First-principles data

formula & symmetry & case & theory & remark & result & observed \\
\hline
TiN & Fm-3m & (112) surface, unreconstructed, vicinal to Ti-ended (111), second lowest-energy edge termination in PBEsol at midway chemical potentials, whose least coordinated atom is Ti with 3 neighbours, with 0.33 more N atoms per period than the crystal and its terraces would have & r2SCAN+rVV10 on rescaled PBEsol geometries & not checked against measurements; run without spin, though a magnetic state lies lower & WF 4.0 eV & TiN (Fm-3m): work function = 3.75 eV \\
nickel (Ni) & Fm-3m & (331) slab, unreconstructed, vicinal to (111) & RPBE on rescaled PBEsol geometries & not checked against measurements & WF 4.4 eV & Ni (fcc, Fm-3m): work function = 5.21 eV (He I UPS) \\
iron (Fe) & Im-3m & brittle cleavage along a (100) sheet of Al solutes occupying Fe lattice sites, 3.22 Al per nm² or 1 per 4 primitive cells of the plane, neutral cell, cut between atomic planes 1.39 Å apart, with Al on the relaxed surface after cleaving & DFT (PBEsol) & - & WF (of the face with Al) 4.0 eV & - \\
copper (Cu) & Fm-3m & brittle cleavage along a (100) sheet of Be solutes occupying Cu lattice sites, 3.92 Be per nm² or 1 per 4 primitive cells of the plane, neutral cell, cut between atomic planes 1.79 Å apart, with Be on the relaxed surface after cleaving & r2SCAN meta-GGA & - & WF (of the face with Be) 4.5 eV & - \\